Calculated properties

| Compound | Space group | System | expt. | Functional | Remark | Calculated electronic band gap [eV] |
|---|---|---|---|---|---|---|
| Ba2BiSbO6 | R-3 | - | - | DFT-HSE06 | - | 2.85 |
| Bi2NF3 | P-4m2 | - | - | DFT-HSE06 | - | 2.61 |
| ordered Sr0.5Ca0.5O | R-3m, rhombohedral | - | - | evGW0 | - | 6.17 |
| BaTlGeH | P3m1, trigonal | - | - | DFT-HSE06 | - | 0.23 |
| Pr3ZnPO4 | R-3m, rhombohedral | - | - | DFT-r2SCAN | 4f levels left out | 1.86 |
| GaAlS3 | R-3m, rhombohedral | - | - | DFT-HSE06 | - | 2.83 |
| Bi2ClF5 | Immm, orthorhombic | - | - | DFT-r2SCAN | - | 4.36 |
| ErPt | Cmcm, orthorhombic | - | - | DFT-r2SCAN | 4f levels left out | 0.00 |
| RuSi4P4 | P1 | start: r²SCAN | optical gap 1.9 eV (at an unstated temperature, by diffuse reflectance) | GW (G0W0@r2SCAN) | - | 1.97 |
| Nd2Ni2Ga | Immm, orthorhombic | - | - | DFT-r2SCAN | 4f levels left out | 0.00 |
| Hf2CuSb3 | P-4m2, tetragonal | - | - | DFT-PBE | - | 0.00 |
| Hg2Mo2O7 | P2/c, monoclinic | - | - | DD-r2SCANH with spin-orbit coupling | - | 3.67 |
| Th2PaSbO5 | P4/nmm, tetragonal | - | - | DFT-HSE06 | - | 0.00 |
| chalcopyrite copper gallium selenide | - | - | band gap 1.65 eV (optical absorption) | DFT-HSE06 | - | 1.41 |
| potassium nitrite | Imm2, orthorhombic | - | - | DFT-HSE06 | - | 4.44 |
| Ba2Pt | Fm-3m, cubic | - | - | DFT-PBE | - | 0.00 |